DFT results

r²SCAN run on Be2Co2CuNi2 (I4/mmm) finished: V/N = 9.8 Å³ per atom
r2SCAN+rVV10 run on anti-K2NiF4-type Ca4OSb2 finished: V/N = 25.2 Å³ per atom; vs measured: volume 25.53 Å³/atom (diffraction)
r2SCAN+rVV10 run on ordered CsBr2.25Cl0.75 (Pm) finished: V/N = 36.0 Å³ per atom
r2SCAN+rVV10 run on alphaII-oxovanadium(V) phosphate finished: V/N = 10.9 Å³ per atom; vs measured: VO(PO4) (Pnma): volume 11.87 Å³/atom (diffraction)
GGA-PBEsol run on BeGeTh (I4_1md) finished: V/N = 19.1 Å³ per atom
r2SCAN+rVV10 run on BKNa2P2 (Pnnm) finished: V/N = 25.2 Å³ per atom
rev-vdW-DF2 run on SnBrF3 (P4/nmm) finished: V/N = 19.9 Å³ per atom
r2SCAN+rVV10 run on AsBrHg2 (Pmma) finished: V/N = 30.3 Å³ per atom
r2SCAN+rVV10 run on BiLaLuO2 (C2/m) finished: V/N = 21.0 Å³ per atom
r2SCAN+rVV10 run on Ba2NiO6Pt (P-3m1) finished: V/N = 14.0 Å³ per atom
r2SCAN+U run on CoO2Zn (R-3m) finished: V/N = 9.7 Å³ per atom
r2SCAN+rVV10 run on NSbTh (P4/nmm) finished: V/N = 22.9 Å³ per atom